{"compound": "AuTlI4", "space_group": "C2/m", "system": "at 2 gigapascals", "method": "HSEsol", "calculated direct band gap [eV]": 0.750, "50th-percentile optical transition energy [eV]": 2.424}
{"compound": "ordered Cd0.75Hg0.25Te", "space_group": "Fmm2", "system": "+1.5% [110] uniaxial strain, lateral dimensions fixed", "method": "GW (G₀W₀@r2SCAN)", "calculated direct band gap [eV]": 1.058, "observed": "Cd0.75Hg0.25Te (alloy, F-43m): optical gap = 1.03 eV (film, electrodeposited, annealed at 300 C, optical absorption)"}
{"compound": "C4H8I4Sn", "space_group": "P-421c", "system": "at 1.5 gigapascals", "method": "HSE06+D3(BJ)", "calculated direct band gap [eV]": 4.100}
{"compound": "monoclinic Cu2GeS3", "space_group": "Cc", "system": "+1.12% [001]/[010] shear strain", "method": "r²SCAN", "calculated direct band gap [eV]": 0.448, "observed": "unstrained Cu2GeS3 (Cc): band gap = 1.59 eV (exciton photoluminescence)"}
{"compound": "Cs2CaCd2S4", "space_group": "C2/m", "method": "Hartree-Fock+SOC", "calculated direct band gap [eV]": 8.803}
{"compound": "β-SnS", "method": "HSE", "calculated direct band gap [eV]": 1.107, "observed": "SnS (alpha-SnS, orthorhombic Pnma): smallest direct gap = 1.39 eV (single crystal, 27 K, spectroscopic ellipsometry)"}
{"compound": "Br3F", "space_group": "Cmc21", "method": "v2-sregTM", "calculated direct band gap [eV]": 2.042}
{"compound": "Al5As4Sb", "space_group": "I-4", "system": "+1.5% uniaxial strain along [001]", "method": "DD-r2SCANH", "calculated direct band gap [eV]": 2.453}
{"compound": "LaInZnTeSe2", "space_group": "Pm", "method": "HSE", "calculated direct band gap [eV]": 1.586}
{"compound": "Pb4Zr3TiO12", "space_group": "P4/mmm", "system": "at 2 gigapascals", "method": "HSE", "calculated direct band gap [eV]": 2.971}
{"compound": "TiSiO4", "space_group": "P21", "system": "on the lattice of SiGeO4", "method": "B1WC", "calculated direct band gap [eV]": 5.322}
{"compound": "ScOCl", "space_group": "C2/m", "method": "HSE06+D3(BJ)", "calculated direct band gap [eV]": 5.873}
{"compound": "C6H8N10O10", "space_group": "P-1", "system": "(010) plane strained biaxially by +1.6%", "method": "HSE06+D3", "calculated direct band gap [eV]": 3.634, "strain energy [meV/atom]": 0.111, "average in-plane stress (tensile positive) [GPa]": 0.585}
{"compound": "ZnAl4As4S", "space_group": "R3m", "system": "-2.4% biaxial strain in the (0001) plane", "method": "r²SCAN", "calculated direct band gap [eV]": 1.899}
{"compound": "Nb2MoO8", "space_group": "Cmm2", "system": "fixed V2MoO8 cell", "method": "HSE", "calculated direct band gap [eV]": 3.224, "directionally averaged hole effective mass (harmonic mean) [m_e]": 1.976, "50th-percentile optical transition energy [eV]": 7.706}
{"compound": "C6H6In2F2S4", "space_group": "P-1", "system": "at 1 GPa", "method": "r2SCANh", "calculated direct band gap [eV]": 4.168}
{"compound": "Ga4Al3P3As4", "space_group": "Imm2", "method": "GW (G₀W₀@r2SCAN)", "calculated direct band gap [eV]": 1.991}
{"compound": "SrCaSnPbTe4", "space_group": "P2/m", "system": "+2% uniaxial strain parallel to [010]", "method": "HSE", "calculated direct band gap [eV]": 1.704, "directionally averaged hole effective mass (harmonic mean) [m_e]": 0.317, "strain energy [meV/atom]": 1.717, "uniaxial stress (+ tensile, − compressive) [GPa]": 0.903}
{"compound": "baddeleyite-type TaNO", "system": "+1.5% [001]/[010] shear strain", "method": "HSE", "calculated direct band gap [eV]": 3.380, "strain energy [meV/atom]": 0.895, "shear stress component [GPa]": 1.800, "observed": "unstrained TaNO (P21/c): smallest direct gap = 2.67 eV (powder, optical)"}
{"compound": "In7Te10", "space_group": "R32", "system": "(0001) plane strained biaxially by +1.5%", "method": "r2SCANh", "calculated direct band gap [eV]": 1.851}
{"compound": "C5H4N2O3S2", "space_group": "P-1", "system": "at 4 gigapascals", "method": "mTASK", "calculated direct band gap [eV]": 2.913}
{"compound": "C6H6BFO2", "space_group": "P21/c", "system": "(010)-plane biaxial strain: +2%, cell clamped out of plane", "method": "r2SCAN+D3(BJ)", "calculated direct band gap [eV]": 4.114}
{"compound": "InGa6Sb7", "space_group": "R3", "method": "HSE", "calculated direct band gap [eV]": 0.631, "directionally averaged hole effective mass (harmonic mean) [m_e]": 0.074}
{"compound": "C17H22B10", "space_group": "P-1", "system": "at 1 gigapascals", "method": "optPBE-vdW", "calculated direct band gap [eV]": 1.984}
{"compound": "C10H4F3NO2S", "space_group": "P21/c", "method": "LDA", "calculated direct band gap [eV]": 2.741}
{"compound": "Pb3Cd2Sn3S8", "space_group": "Cm", "method": "HSE", "calculated direct band gap [eV]": 0.585}
{"compound": "CuAgSbO3", "space_group": "Pc", "system": "at 2.5 gigapascals", "method": "HSE", "calculated direct band gap [eV]": 2.426, "directionally averaged hole effective mass (harmonic mean) [m_e]": 1.943}
{"compound": "LiAlW2O8", "space_group": "P-3m1", "method": "r²SCAN", "calculated direct band gap [eV]": 4.899}
{"compound": "LaGaH4F2", "space_group": "I4/mmm", "system": "fixed LuGaH4F2 cell", "method": "GGA-PBEsol", "calculated direct band gap [eV]": 2.275}
{"compound": "HgF2", "space_group": "P42/mnm", "method": "HSE", "calculated direct band gap [eV]": 2.077, "directionally averaged hole effective mass (harmonic mean) [m_e]": 1.473}
{"compound": "CH4N2Se", "space_group": "Pmc21", "system": "at 2 gigapascals", "method": "DD-r2SCANH", "calculated direct band gap [eV]": 5.078}
{"compound": "ordered In0.4Al0.6N", "space_group": "C2/m", "system": "(001) plane strained biaxially by -1%", "method": "HSE", "calculated direct band gap [eV]": 3.654}